DFT results

We ran SevenNet-0 (machine-learned potential) on lead niobium oxide (Pb2Nb2O7) (space group No. 36) and found that its atomic volume is 15.1 Å³/atom.
When intermetallic Y2Ir2Ga (space group No. 71) is calculated with SevenNet-0 (machine-learned potential), the atomic volume is 20.5 Å³/atom.
When BeCN2 (space group I-4m2) is calculated with r2SCAN meta-GGA, the atomic volume is 9.5 Å³/atom.
We ran r2SCAN meta-GGA on intermetallic Ti2Sn (space group No. 194) (at 4 GPa) and found that its atomic volume is 17.6 Å³/atom. Experimentally, Ti2Sn (P63/mmc) at ambient pressure has a volume of 17.81 Å³/atom (diffraction).
We ran PET-MAD-S 1.6 (machine-learned potential) on yttrium platinum phosphide (YPt3P) (space group No. 99) and found that its atomic volume is 17.5 Å³/atom.
When SrCu3S2O2 (space group No. 38) is calculated with WC (remark: doubtful: it relaxed to a cell whose proportions differ from the given one's by over 8%), the atomic volume is 16.9 Å³/atom.
When LiBaP (space group P-6m2) is calculated with PET-MAD-S 1.6 (machine-learned potential), the atomic volume is 25.4 Å³/atom.
We ran GGA-PBEsol on LuAsSSe3 (space group No. 1) and found that its atomic volume is 22.8 Å³/atom.